First-principles data

Task: estimate the DFT (PBEsol) result for the (100) face of ferroelectric orthorhombic zirconium oxide (10.5 Å thick).
Answer: E_vac − E_VBM 7.34 eV

Q: What does DFT (PBE) give for the (11-20) face of GeSi5 [#156] (5.9 Å slab, dangling bonds saturated with H)?
A: The E_vac − E_VBM is 4.84 eV.

Task: estimate the vdW-DF result for a sheet of O1-NiO2 [P-3m1] (1 layer).
Answer: E_vac − E_VBM 8.49 eV

Task: estimate the PBEsol+D3 result for a nanosheet of Cd2PCl [#156] (1-layer slab) (remark: doubtful).
Answer: E_vac − E_VBM 4.20 eV

Task: estimate the DFT (PBEsol) result for the (010) face of ordered Sn0.5Si0.5O2 [#7] (10.7 Å thick).
Answer: E_vac − E_VBM 7.97 eV

Task: estimate the hybrid DFT (HSE06) result for the (11-20) face of Pb3SSeTe [#156] (6.6 Å thick).
Answer: E_vac − E_VBM 4.97 eV

Q: What does HSEsol give for the (11-20) face of HgZnSSe [#156] (6.0 Å thick)?
A: The E_vac − E_VBM is 6.38 eV.

Q: What does DFT (LDA) give for a sheet of SnGeSe4 [C2/m] (1 layer)?
A: The E_vac − E_VBM is 5.92 eV.

Task: estimate the DFT (PBE) result for the (100) face of Ga2Al3P3As2 [#44] (7.9 Å thick).
Answer: E_vac − E_VBM 5.44 eV

Q: What does MS2 give for the (10-10) face of MgTe (magnesium telluride) [#181] (6.5 Å thick)?
A: The E_vac − E_VBM is 5.53 eV.

Experimentally, ZrS2 (P-3m1) has an ionisation energy of 6.9 eV (single crystal, (001) face, photoemission threshold).
Task: estimate the vdW-DF-cx result for the (010) face of ZrS2 (zirconium(IV) sulfide) [#14] (9.5 Å thick).
Answer: E_vac − E_VBM 3.93 eV

Q: What does DFT (PBEsol) give for the (11-20) surface of MgSnAs2 [R3m] (8.6 Å film)?
A: The E_vac − E_VBM is 5.13 eV.

Task: estimate the DFT (LDA) result for the (010) face of alpha-vanadia [#59] (5.8 Å thick).
Answer: E_vac − E_VBM 6.59 eV

Experiment gives InP (F-43m) an ionisation energy of 5.85 eV.
Task: estimate the HSE06@PBE result for the (10-10) surface of wurtzite InP [P63mc] (10.9 Å film).
Answer: E_vac − E_VBM 5.55 eV

Task: estimate the DFT (PBE) result for the (010) face of Al2In2BP5 [#8] (7.7 Å thick).
Answer: E_vac − E_VBM 5.42 eV

Task: estimate the optB86b-vdW result for a nanosheet of 1T-hafnium disulphide [#164] (5-layer-thick film).
Answer: E_vac − E_VBM 6.39 eV

Task: estimate the HSE06@PBE result for the (10-10) surface of Cd5MgS5Se [P31m] (18.6 Å film).
Answer: E_vac − E_VBM 6.68 eV

Task: estimate the DFT (PBE) result for the (100) face of SnSi2Ge3 [#119] (4.0 Å slab, dangling bonds saturated with H).
Answer: E_vac − E_VBM 4.64 eV

Q: What does DFT (PBE) give for the (010) surface of Bi3SbSe3Te3 [Cm] (4.2 Å film)?
A: The E_vac − E_VBM is 4.54 eV.

Q: What does HSE06@PBE give for a nanosheet of ordered Sb2S1.5Te1.5 [#8] (2-layer-thick film) (remark: doubtful)?
A: The E_vac − E_VBM is 4.58 eV.

Task: estimate the DFT (r2SCAN) result for the (010) face of ordered Mg0.25Cd0.75S [#11] (9.5 Å thick).
Answer: E_vac − E_VBM 5.04 eV

Task: estimate the DFT (PBEsol) result for the (11-20) face of InGaNSb [#156] (3.9 Å thick).
Answer: E_vac − E_VBM 4.96 eV

Task: estimate the DFT (r2SCAN) result for a nanosheet of CdCl2 (cadmium(II) chloride) [#166] (1-layer slab).
Answer: E_vac − E_VBM 8.39 eV

Task: estimate the DFT (PBE) result for a sheet of ScBiSSeTe (remark: doubtful).
Answer: E_vac − E_VBM 5.47 eV

Q: What does DFT (PBEsol) give for the (001) face of AgP2 (silver diphosphide) [#14] (7.1 Å thick)?
A: The E_vac − E_VBM is 5.14 eV.

Q: What does rev-vdW-DF2 give for a nanosheet of β-indium(II) selenide (2-layer-thick film)?
A: The E_vac − E_VBM is 5.91 eV.

Task: estimate the DFT (PBEsol) result for the (11-20) face of ordered Si0.5Ge0.25Sn0.25 [#160] (4.1 Å slab, dangling bonds saturated with H).
Answer: E_vac − E_VBM 4.97 eV

Q: What does DFT (PBE) give for the (010) surface of Ge2Sb2Te5 [Cm] (12.2 Å film)?
A: The E_vac − E_VBM is 4.58 eV.

In the lab, AlN (P63mc) shows an ionisation energy of 9.5 eV (air-exposed epitaxial film, unchanged after sputter and anneal, synchrotron ARUPS).
Task: estimate the WC result for the (110) surface of AlN [F-43m] (7.8 Å film).
Answer: E_vac − E_VBM 5.52 eV

Q: What does DFT (PBE) give for the (001) face of HfOS (hafnium oxysulfide) [#198] (11.3 Å thick)?
A: The E_vac − E_VBM is 5.03 eV.

Q: What does DFT (PBEsol) give for the (10-11) face of α-quartz germanium oxide (10.5 Å thick)?
A: The E_vac − E_VBM is 7.62 eV.

Task: estimate the DFT (r2SCAN) result for the (111) face of Si (elemental silicon) (18.9 Å slab, dangling bonds saturated with H).
Answer: E_vac − E_VBM 4.88 eV